{"compound": "CoAl", "space_group": "P4/mmm", "method": "MACE-MPA-0 (machine-learned potential)", "average volume per atom [A^3/atom]": 11.6}
{"compound": "PtTe5", "space_group": "Cmmm", "system": "at 4.5 GPa", "method": "HSE06", "N(E) within ~0.2 eV of EF [states/eV per atom]": 0.234}
{"compound": "ε-Hf3N2", "method": "r2SCAN", "lowest optical phonon frequency at Γ (imaginary shown as negative) [cm-1]": 95.93}
{"compound": "NiSi", "space_group": "Pmmn", "system": "under +3% shear between [010] and [100]", "method": "HSE06", "lowest optical phonon frequency at Γ (imaginary shown as negative) [cm-1]": 180.3}
{"compound": "2H-BaNiO3", "space_group": "P63/mmc", "system": "+3% biaxial strain in the (0001) plane, other dimensions held", "method": "PBEsol", "energy relative to the unstrained structure [meV atom⁻¹]": 15.46, "half-trace of the in-plane stress tensor (compression negative) [GPa]": 5.917}
{"compound": "AlMg", "space_group": "P4/mmm", "method": "PBEsol", "remark": "without LO-TO splitting", "highest phonon wavenumber at q = 0 (without LO–TO splitting) [cm-1]": 281}
{"compound": "LaPt2Ga", "space_group": "R-3m", "method": "PET-OMAD-S (machine-learned potential)", "bulk elastic modulus [GPa]": 102}
{"compound": "Na2BaSrSb2", "space_group": "P-4m2", "method": "PBEsol", "bulk elastic modulus [GPa]": 25}
{"compound": "AgMgBr3", "space_group": "R-3", "method": "PBEsol", "stiffness matrix element C13 [GPa]": 6.29, "stiffness matrix element C33 [GPa]": 12.11, "stiffness matrix element C44 [GPa]": 2.29, "isotropic Poisson ratio (VRH)": 0.326}
{"compound": "Si2GeSn", "space_group": "P3m1", "method": "PET-OMat-S (machine-learned potential)", "average volume per atom [A^3/atom]": 24.7}
{"compound": "Cu2V2TiTa3", "space_group": "Pmm2", "method": "BEEF-vdW", "calculated bandgap energy [eV]": 0.00}
{"compound": "InCdGaF6", "space_group": "P312", "system": "+2.4% biaxial strain in the (0001) plane", "method": "evGW0@r²SCAN", "calculated bandgap energy [eV]": 5.59}
{"compound": "ordered BeZn1.5Cd0.5S2Te", "space_group": "P1", "method": "r²SCAN+SOC", "average volume per atom [A^3/atom]": 21.3}
{"compound": "AlMg4", "space_group": "Immm", "method": "optPBE-vdW", "N(E) within ~0.2 eV of EF [states/eV per atom]": 0.409}
{"compound": "ordered Ta0.5Nb0.5W0.5Mo0.5", "space_group": "I4/mmm", "method": "r²SCAN+SOC", "average volume per atom [A^3/atom]": 16.7}
{"compound": "TaLiO3", "space_group": "Pm-3m", "method": "r2SCAN", "highest Γ-point phonon frequency of the simulation cell [cm-1]": 1007}
{"compound": "ZnNiCoFeN", "space_group": "Pmmm", "method": "HSE06", "N(E) within ~0.4 eV of EF [states/eV per atom]": 0.205, "spin polarisation near the Fermi level [%]": -40.31, "max. atomic spin moment ms [μB]": 2.711}
{"compound": "scheelite-type WCaO4", "method": "r2SCAN", "lowest optical phonon frequency at Γ (imaginary shown as negative) [cm-1]": 84.78, "lattice thermal conductivity (κxx + κyy + κzz)/3 at room temperature [W/m-K]": 2.877, "lattice contribution to the thermal conductivity normal to the c axis at room temperature [W/m-K]": 3.017, "lattice thermal conductivity κL along c at room temperature [W/m-K]": 2.597, "isotropic average of the lattice thermal conductivity tensor at room temperature in the absence of isotopic disorder [W/m-K]": 2.886, "experiment": "thermal conductivity 4.6 W/(m K) (single crystal)"}
{"compound": "AlGaS2Se", "space_group": "Cm", "method": "PBEsol", "total (electronic + ionic) dielectric constant": 9.5}
{"compound": "AlPd2Sr", "space_group": "Pmmn", "method": "r²SCAN+rVV10", "N(E) within ~0.2 eV of EF [states/eV per atom]": 0.343}
{"compound": "Li9NS3", "space_group": "Pm-3m", "method": "PET-OMat-S (machine-learned potential)", "average volume per atom [A^3/atom]": 12.8}
{"compound": "WVSi2", "space_group": "P-6m2", "method": "PET-OMAD-S (machine-learned potential)", "average volume per atom [A^3/atom]": 13.8}
{"compound": "Ba2InRh3O8", "space_group": "R3m", "method": "PBEsol", "remark": "doubtful", "me* [m_e]": 0.78}
{"compound": "Al2RhRu2Ti", "space_group": "P2/m", "method": "rev-vdW-DF2", "average volume per atom [A^3/atom]": 13.8}
{"compound": "ordered Mg0.4Zn0.6Te", "space_group": "I-4m2", "system": "+1.5% strain along [110], no Poisson relaxation", "method": "HSE06", "calculated bandgap energy [eV]": 2.39}
{"compound": "Rh2SrB2", "space_group": "Fddd", "method": "HSE06", "calculated bandgap energy [eV]": 0.00}
{"compound": "SnAl4", "space_group": "I4/m", "method": "MACE-MPA-0 (machine-learned potential)", "remark": "without LO-TO splitting", "highest phonon wavenumber at q = 0 (without LO–TO splitting) [cm-1]": 230}
{"compound": "stannite SnCdCu2S4", "system": "at a pressure of 3 GPa", "method": "TASK", "calculated minimum direct energy gap [eV]": 0.966, "experiment": "SnCdCu2S4 (I-42m) at ambient pressure: band gap 1.38 eV"}
{"compound": "Sn3Si4C3", "space_group": "R3m", "system": "biaxially strained by +1% in the (0001) plane", "method": "HISS", "half-trace of the in-plane stress tensor (compression negative) [GPa]": 2.219}
{"compound": "SnHfGe2O8", "space_group": "Cmm2", "method": "r2SCAN", "lowest optical phonon frequency at Γ (imaginary shown as negative) [cm-1]": 93.95, "lattice thermal conductivity (κxx + κyy + κzz)/3 at room temperature [W/m-K]": 15.02, "isotropic average of the lattice thermal conductivity tensor at room temperature in the absence of isotopic disorder [W/m-K]": 15.28}
{"compound": "Zr3ScN4", "space_group": "Cmmm", "method": "HSE06", "E_form [eV atom⁻¹]": -1.93}
{"compound": "Cs2Mg2Si2O7", "space_group": "P-31m", "method": "PBEsol", "calculated minimum direct energy gap [eV]": 4.396}